When Cd<sub>2</sub>Mn<sub>2</sub>SeTe<sub>3</sub> (#156) is calculated with HSE06 (remark: not the ground state), the calculated E<sub>g</sub> is 1.5 eV. In experiments on Mg3NSb (Pm-3m), the smallest direct gap is 1.3 eV (film, 295 K, optical absorption onset). We ran HSE06 on cubic antiperovskite Mg<sub>3</sub>NSb and found that its calculated E<sub>g</sub> is 1.4 eV. When Ca3STe2 (P-3m1) (on the lattice of Sr3STe2) is calculated with HSE06, the calculated E<sub>g</sub> is 2.7 eV. When MgZnI<sub>2</sub> (#194) (on the lattice of MgHgI2) is calculated with WC, the calculated E<sub>g</sub> is 2.2 eV. We ran r²SCAN on Ag<sub>2</sub>Au (#139) (on the lattice of Pd2Au) and found that its calculated E<sub>g</sub> is 0.0 eV. We ran PBEsol+DMFT on CrRh2Sn (I4/mmm) (-2% uniaxial strain along [110]) and found that its calculated E<sub>g</sub> is 0.0 eV. We ran HSEsol on HfWTiN<sub>3</sub> (#164) and found that its calculated E<sub>g</sub> is 0.0 eV. When HgMg<sub>2</sub>ZnSeTe<sub>3</sub> (#38) is calculated with DSH, the calculated E<sub>g</sub> is 1.7 eV.